Computed values

Formula	Space group	Theory	Result	experimental value
monoclinic Ni2Cs2O3	C2/m	HSE06 hybrid DFT	largest local moment 1.50 μ_B; magnetization 0.00 T; ferromagnetic stabilization energy relative to the lowest competing magnetic order -47 meV per magnetic atom	-
CoNi	Pmma	r2SCAN meta-GGA	largest local moment 2.04 μ_B; magnetization 1.45 T; absolute spin polarisation at the Fermi level 51 %; ferromagnetic stabilization energy relative to the lowest competing magnetic order 102 meV per magnetic atom	Co0.5Ni0.5 (alloy, fcc, Fm-3m): saturation moment per atom 1.173 μB (298 K); CoNi (alloy, Fm-3m): ordered moment 1.8 μB (for Co, neutron diffuse scattering)
monoclinic Mn3Li3Sb2	Cm	r2SCAN meta-GGA	largest local moment 3.85 μ_B; magnetization 0.00 T; absolute spin polarisation at the Fermi level 0.00 %; ferromagnetic stabilization energy relative to the lowest competing magnetic order -82 meV per magnetic atom	-
rhombohedral Y3N2	R-3m	r2SCAN+D4	largest local moment 0.08 μ_B; magnetization 0.00 T; absolute spin polarisation at the Fermi level 0.00 %	-